First-principles data

Crystal; Symmetry; Case; Method; Remark; Result; expt.
In5AsSb4; Cm; -; DFT-r2SCAN; -; enthalpy of formation -0.3 eV/atom; -
CdHgZn₄Se₂Te₄; P2; -; PET-OMat-S (machine-learned potential); -; cell volume per atom 27 Å3/atom; -
Zr₂NbCN; C2; -; r2SCAN+SOC; -; average DOS within approximately ±0.2 eV of the Fermi level 0.344 states/eV per atom; -
ordered MgS₀.₄Se₀.₄Te₀.₂; R3m; -; DFT-HSE06; -; cell volume per atom 26 Å3/atom; -
TiWZn₄; F4̄3m; -; PBEsol+DMFT; -; calculated energy band gap 0.0 eV; -
rock-salt ZnO; Fm-3m; +3.6% shear strain between [110] and [001]; DFT-PBEsol; -; "strain energy 3.338 meV per atom; tangential stress 3.043 GPa"; -
CuGeBi; P3m1; -; DFT-HSE06; -; enthalpy of formation 0.2 eV/atom; -
fcc Pt; -; +2.25% (111) biaxial strain; optB86b-vdW; -; calculated energy band gap 0.0 eV; unstrained Pt (Fm-3m): band gap 0 eV (a metal, no gap)
CaRhGeSi2; I4mm; -; AM05; -; cell volume per atom 18 Å3/atom; -
CaZrO₃; R3c; -; DFT-r2SCAN; -; cell volume per atom 13 Å3/atom; CaZrO3 (Pm-3m): volume 12.99 Å³/atom (diffraction)
Sr3ZnN2O; P4/mmm; -; TM; doubtful; electron band mass 1.56 m₀; -
CaSnS₂; P4/mmm; lattice fixed to that of CaSnSe₂; DFT (LDA); without LO-TO splitting; highest Γ-point phonon frequency 182 cm⁻¹; -
Au2CuSn; R3m; -; TM; -; calculated energy band gap 0.0 eV; -
ordered In₀.₂₅Al₀.₇₅As₀.₅Sb₀.₅; Pm; -; DFT-r2SCAN; -; cell volume per atom 27 Å3/atom; -
Zr₂InN; P6₃/mmc; -; OFR2; -; average DOS within approximately ±0.2 eV of the Fermi level 0.407 states/eV per atom; -
KNO3; Pmmn; -; DFT-HSE06; -; "mass density 2.309 g cm⁻³; mean nearest-neighbour distance 1.564 Å; lattice parameter a 5.501 Å; lattice parameter b 5.505 Å; c-axis lattice parameter 4.800 Å; mean bond length between the K site and its 16 nearest neighbours 3.137 Å"; KNO3 (Pnma): density 2.1 g/cm³ (specific gravity)
Al3Zn2Sn; P4/mmm; -; PET-MAD-S 1.6 (machine-learned potential); -; minimum optical phonon frequency ω_min at the Γ point (imaginary modes negative) -26.45 cm⁻¹; -
NbFePtPd; I4̄m2; lattice fixed to that of VFePtPd; DFT-r2SCAN; -; "average DOS within approximately ±0.2 eV of the Fermi level 0.713 states/eV per atom; mean carrier speed at the Fermi energy 2.882 10⁵ m/s; degree of spin polarisation around EF -55.58 %; largest local spin magnetic moment μ_spin 2.563 μB"; -
GeSe₂; R3̄m; lattice fixed to that of HfSe₂; rev-vdW-DF2; -; "average DOS within approximately ±0.2 eV of the Fermi level 0.603 states/eV per atom; mean carrier speed at the Fermi energy 2.796 10⁵ m/s"; -
NaGaAs; C2/m; -2% (001) biaxial strain; PET-OMat-S (machine-learned potential); without LO-TO splitting; highest Γ-point phonon frequency 249 cm⁻¹; -
ordered In₀.₇₅Al₀.₂₅Sb₀.₂₅As₀.₇₅; Cm; -; DFT-r2SCAN; doubtful: the gap is so narrow that the bands may be inverted; electron band mass 0.03 m₀; -
NaLi₂InP₂; P3̄m1; -; DFT-r2SCAN; doubtful; "orientationally averaged electronic relative permittivity εr,∞ 10.58; mean long-wavelength refractive index 3.253"; -
Li₃TaS₃Te; R3m; -; DFT (LDA); -; "orientationally averaged electronic relative permittivity εr,∞ 3.454; mean long-wavelength refractive index 1.859; extraordinary minus ordinary refractive index 0.085; minimum optical phonon frequency ω_min at the Γ point (imaginary modes negative) 43.66 cm⁻¹"; -
InBP₂; Pmc2₁; -; DFT-r2SCAN; doubtful: the gap is so narrow that the bands may be inverted; electron band mass 0.36 m₀; -